{"formula": "Bi4Te2Se", "sg": "#166", "case": "+0.8% uniaxial strain along [1-100]", "xc": "PBE+D3(BJ)", "volume per atom [Å^3/atom]": 32.5}
{"formula": "intermetallic ScTi3Al12", "sg": "#99", "xc": "MACE-MPA-0 (machine-learned potential)", "volume per atom [Å^3/atom]": 15.9}
{"formula": "Sr2TiSnO6 (strontium titanium tin oxide)", "sg": "#87", "xc": "SevenNet-0 (machine-learned potential)", "volume per atom [Å^3/atom]": 13.0}
{"formula": "intermetallic Ag2InSn", "sg": "#65", "case": "+1% biaxial strain in the (010) plane", "xc": "DFT (r2SCAN)", "volume per atom [Å^3/atom]": 21.3}
{"formula": "CdHg2Te3 (cadmium mercury telluride)", "sg": "#5", "case": "+3% uniaxial strain along [100]", "xc": "DFT (r2SCAN)", "volume per atom [Å^3/atom]": 33.1}
{"formula": "lisitsynite (KBSi2O6)", "case": "at 3 GPa", "xc": "DFT (PBEsol)", "volume per atom [Å^3/atom]": 11.7, "experimental value": "KBSi2O6 (P212121) at ambient pressure: volume = 12.23 Å³/atom (diffraction)"}
{"formula": "NbW2MoS8", "sg": "P3m1", "case": "-1% biaxial strain in the (0001) plane", "xc": "GFN1-xTB (tight binding)", "volume per atom [Å^3/atom]": 16.7}
{"formula": "Janus SnSSe", "xc": "PBE+D3(BJ)", "volume per atom [Å^3/atom]": 23.9}
{"formula": "intermetallic Ni4AgCuSn2", "sg": "#166", "case": "-1.5% biaxial strain in the (10-10) plane", "xc": "MACE-MPA-0 (machine-learned potential)", "volume per atom [Å^3/atom]": 13.9}
{"formula": "LiPbFe2F9 (lithium lead iron fluoride)", "sg": "#15", "xc": "PBE+U", "volume per atom [Å^3/atom]": 13.8}
{"formula": "Hf2ZrSe3Te3", "sg": "#8", "xc": "PBE+D3(BJ)", "volume per atom [Å^3/atom]": 26.7}
{"formula": "Ge2Si", "sg": "C2/m", "case": "+0.5% biaxial strain in the (010) plane", "xc": "DFT (PBEsol)", "volume per atom [Å^3/atom]": 22.1}
{"formula": "MgH2", "sg": "Pa-3", "xc": "DFT (PBEsol)", "volume per atom [Å^3/atom]": 9.1, "experimental value": "MgH2 (P42/mnm): volume = 10.27 Å³/atom (diffraction)"}
{"formula": "PtPd2NiGe4", "sg": "Pm", "xc": "AM05", "volume per atom [Å^3/atom]": 15.3}
{"formula": "intermetallic Y3ScCu4", "sg": "#229", "case": "+3% biaxial strain in the (001) plane", "xc": "DFT (r2SCAN)", "volume per atom [Å^3/atom]": 20.5}
{"formula": "ordered Sr0.5Ba0.5ZrO3", "sg": "#123", "xc": "rigid-ion Morse (force field)", "volume per atom [Å^3/atom]": 14.6}
{"formula": "ordered W0.25Mo0.75Se2", "sg": "#25", "case": "+2.25% uniaxial strain along [100]", "xc": "GFN1-xTB (tight binding)", "remark": "doubtful: it relaxed to a cell whose proportions differ from the given one's by over 8%", "volume per atom [Å^3/atom]": 20.1}
{"formula": "ordered KTa0.5Nb0.5Se3", "sg": "#225", "case": "at 4 GPa", "xc": "DFT (PBEsol)", "volume per atom [Å^3/atom]": 24.5}
{"formula": "AlGa2N3 (aluminum gallium nitride)", "sg": "#36", "xc": "DFT (PBEsol)", "volume per atom [Å^3/atom]": 11.1}
{"formula": "ordered W0.5Mo0.5SSe", "sg": "#187", "xc": "PBE+D3(BJ)", "volume per atom [Å^3/atom]": 18.5}
{"formula": "Au4C3 (gold carbide)", "sg": "#166", "case": "at 2.5 GPa", "xc": "PET-OMat-S (machine-learned potential)", "volume per atom [Å^3/atom]": 14.8}
{"formula": "Pb2NbSnO6 (lead niobium tin oxide)", "sg": "#123", "xc": "DFT (PBEsol)", "volume per atom [Å^3/atom]": 13.5}
{"formula": "zinc blende aluminum phosphide", "case": "-0.8% uniaxial strain along [110]", "xc": "GFN1-xTB (tight binding)", "volume per atom [Å^3/atom]": 21.4}
{"formula": "ordered W0.8Mo0.2", "sg": "#69", "case": "-0.5% biaxial strain in the (100) plane", "xc": "EAM (force field)", "volume per atom [Å^3/atom]": 15.7}
{"formula": "intermetallic TiNi15Al4", "sg": "#123", "case": "+1.5% biaxial strain in the (110) plane", "xc": "EAM (force field)", "volume per atom [Å^3/atom]": 12.4}
{"formula": "ZrSi2O6", "sg": "#21", "case": "at 12 GPa", "xc": "DFT (PBE)", "remark": "doubtful", "volume per atom [Å^3/atom]": 14.2}
{"formula": "rutile tin dioxide", "sg": "#136", "xc": "DFT (PBE)", "volume per atom [Å^3/atom]": 12.5, "experimental value": "volume = 11.92 Å³/atom (diffraction)"}
{"formula": "InGa2AsSb2", "sg": "#156", "xc": "BLYP", "volume per atom [Å^3/atom]": 32.2}
{"formula": "strontium bromide iodide (SrIBr)", "sg": "#129", "case": "at 1.5 GPa", "xc": "PBE+D3(BJ)", "volume per atom [Å^3/atom]": 35.5}
{"formula": "LiTa3O8 (lithium tantalum oxide)", "sg": "#59", "xc": "DFT (PBEsol)", "volume per atom [Å^3/atom]": 13.3, "experimental value": "LiTa3O8 (C2/c): volume = 11.41 Å³/atom (diffraction)"}
{"formula": "intermetallic LiAg2", "sg": "#227", "xc": "vdW-DF-cx", "volume per atom [Å^3/atom]": 18.9}
{"formula": "3C-aluminum nitride", "xc": "DFT (r2SCAN)", "volume per atom [Å^3/atom]": 10.5, "experimental value": "AlN (P63mc): volume = 10.43 Å³/atom (diffraction)"}